monoclinic In3Se4 in C2/m by r²SCAN+D3(BJ) -> a 6.917 Å, b-axis lattice constant 4.000 Å, c-axis length 12.98 Å, mass density 6.204 g/cm³, avg. NN distance rNN 2.721 Å, average distance between Se and its 3 nearest neighbours 2.737 Å
Ta2Si in I4/mcm, Au substituting for Si, 1 in 8 by DFT (r2SCAN) -> a 6.217 Å, c-axis length 5.059 Å, avg. dopant–NN distance (10 neighbors) 2.678 Å, relative change in volume per atom 1.777 %
hexagonal TmRe2 in P63/mmc by DFT-PBEsol -> a 5.335 Å, c-axis length 8.639 Å; vs measured: a = 5.359, c = 8.761 Å (MgZn2 type (C14))
tetragonal MgCdGe2P4 in I-4, Ag replacing Cd (Ag(Cd)), 1 of 5 replaced by DFT (r2SCAN) -> a 5.769 Å, c-axis length 10.62 Å, avg. dopant–NN distance (4 neighbors) 2.493 Å, relative change in volume per atom -0.635 %
orthorhombic Al3P2As in Cmc21, Cd replacing Al (Cd(Al)) (site 2 of 3), 1 of 36 replaced by DFT (r2SCAN) -> a 3.896 Å, b-axis lattice constant 20.44 Å, c-axis length 6.455 Å, avg. dopant–NN distance (4 neighbors) 2.570 Å, relative change in volume per atom 0.527 %
monoclinic Ti5Nb3C2N6 in Pm by DFT (r2SCAN) -> a 5.314 Å, b-axis lattice constant 3.057 Å, c-axis length 10.13 Å
Hf5Zn3 in P4/mmm by DFT (r2SCAN) -> a 3.234 Å, c-axis length 14.57 Å
tetragonal YVO4 in I41/amd, Ta replacing vanadium (Ta(V)), 16.7% Ta doping by hybrid DFT (HSE06) -> a 7.145 Å, c-axis length 6.339 Å, avg. dopant–NN distance (4 neighbors) 1.835 Å, relative change in volume per atom 1.841 %
orthorhombic MnCu6Ga in Amm2, Sn replacing Ga (Sn(Ga)), 1 of 4 replaced by DFT-PBEsol -> a 4.236 Å, b-axis lattice constant 5.136 Å, c-axis length 8.956 Å, avg. dopant–NN distance (12 neighbors) 2.648 Å, relative change in volume per atom 1.889 %
tetragonal TiAlN in I-4m2 by DFT (r2SCAN) -> a 4.171 Å, c-axis length 8.144 Å
BaTeS in P21/m by r²SCAN+D3(BJ) -> a 4.482 Å, b-axis lattice constant 4.445 Å, mass density 4.953 g/cm³, avg. NN distance rNN 2.729 Å, nearest-neighbor distance averaged over Te atoms 2.500 Å
rhombohedral Hf2Se3 in R-3, S replacing Se (S(Se)), 8.33% S doping by DFT (r2SCAN) -> a 6.447 Å, c-axis length 18.80 Å, avg. dopant–NN distance (4 neighbors) 2.574 Å, relative change in volume per atom -0.992 %
tetragonal HfNb2Al4 in I4/mmm by DFT (r2SCAN) -> a 6.692 Å, c-axis length 5.416 Å, mass density 6.466 g/cm³, avg. NN distance rNN 2.677 Å, average distance between Hf and its 4 nearest neighbours 2.887 Å
Ba2ScP2 in C2/c by DFT (r2SCAN) -> a 9.677 Å, b-axis lattice constant 13.06 Å, c-axis length 6.577 Å
hexagonal ZnTe in P6422, Si replacing Zn (Si(Zn)), 3.7% Si doping by hybrid DFT (HSE06) -> a 4.307 Å, c-axis length 9.777 Å, avg. dopant–NN distance (4 neighbors) 2.816 Å, relative change in volume per atom 0.251 %
In3GaSe4 in P-6m2, S substituting for Se (site 1 of 4), 1 in 24 by r²SCAN+D3(BJ) -> a 3.943 Å, c-axis length 33.52 Å, avg. dopant–NN distance (3 neighbors) 2.408 Å, relative change in volume per atom -0.465 %
monoclinic Y2TaNbO8 in Cm by hybrid DFT (HSE06) -> a 13.46 Å, b-axis lattice constant 3.962 Å, c-axis length 7.108 Å
cubic MgLaScIn in F-43m by DFT (r2SCAN) -> a 7.525 Å
tetragonal Mg4Pd3In in P4/mmm, Tl replacing In (Tl(In)), 12.5% Tl doping by DFT (r2SCAN) -> a 4.493 Å, c-axis length 6.785 Å, avg. dopant–NN distance (12 neighbors) 3.020 Å, relative change in volume per atom 0.133 %
tetragonal La7Bi3N2 in I4/mmm, In replacing Bi (In(Bi)) (9-fold site), 1 of 6 replaced by DFT (r2SCAN) -> a 5.078 Å, c-axis length 27.02 Å, avg. dopant–NN distance (9 neighbors) 3.515 Å, relative change in volume per atom 0.122 %
monoclinic Ga4N3As in Cm by DFT (r2SCAN) -> a 12.58 Å, b-axis lattice constant 3.374 Å, c-axis length 5.885 Å
tetragonal YMnVSi2 in I-4m2 by DFT (r2SCAN) (remark: doubtful) -> a 3.959 Å, c-axis length 10.74 Å
tetragonal CuPN2 in I-42d, Ga replacing P (Ga(P)), 1 of 8 replaced by DFT (r2SCAN) -> a 4.475 Å, c-axis length 7.827 Å, avg. dopant–NN distance (4 neighbors) 1.890 Å, relative change in volume per atom 2.407 %
triclinic SnGe in P-1, In replacing Sn (In(Sn)) (site 2 of 3), 1 of 12 replaced by DFT (r2SCAN) -> a 4.329 Å, b-axis lattice constant 7.524 Å, c-axis length 11.38 Å, avg. dopant–NN distance (4 neighbors) 2.703 Å, relative change in volume per atom -0.087 %
hexagonal IrNi5 in P-62m by DFT-PBEsol -> a 4.333 Å, c-axis length 4.105 Å, mass density 12.08 g/cm³, avg. NN distance rNN 2.496 Å, minimum distance between any two atoms 2.491 Å
cubic HoOH in F-43m by DFT-PBEsol -> a 5.213 Å; vs measured: a = 5.276 Å (powder diffraction)
trigonal BaAlSnH in P3m1 by DFT (r2SCAN) -> a 4.598 Å, c-axis length 5.364 Å
tetragonal CaWO4, Mn replacing Ca (Mn(Ca)), 12.5% Mn doping by hybrid DFT (HSE06) -> a 5.242 Å, c-axis length 11.31 Å, avg. dopant–NN distance (8 neighbors) 2.392 Å, relative change in volume per atom -1.532 %
monoclinic ZrAsS in C2/m by DFT (r2SCAN) -> a 6.276 Å, b-axis lattice constant 12.48 Å, c-axis length 3.644 Å
vacancy-ordered double perovskite Cs2TeBr6 in Fm-3m, Cl substituting for Br, 1 in 24 by hybrid DFT (HSE06) -> a 11.17 Å, mean distance between the dopant and the closest atom 2.534 Å, relative change in volume per atom -0.402 %
HfMoSb4 in Cm by DFT (r2SCAN) -> a 10.31 Å, b-axis lattice constant 3.668 Å, c-axis length 8.439 Å
orthorhombic B5P2As2Sb in Imm2, Hg replacing B (Hg(B)) (next to 2 As and 2 Sb), 1 of 25 replaced by DFT (r2SCAN) -> a 3.424 Å, b-axis lattice constant 3.370 Å, c-axis length 24.41 Å, avg. dopant–NN distance (4 neighbors) 2.485 Å, relative change in volume per atom 3.138 %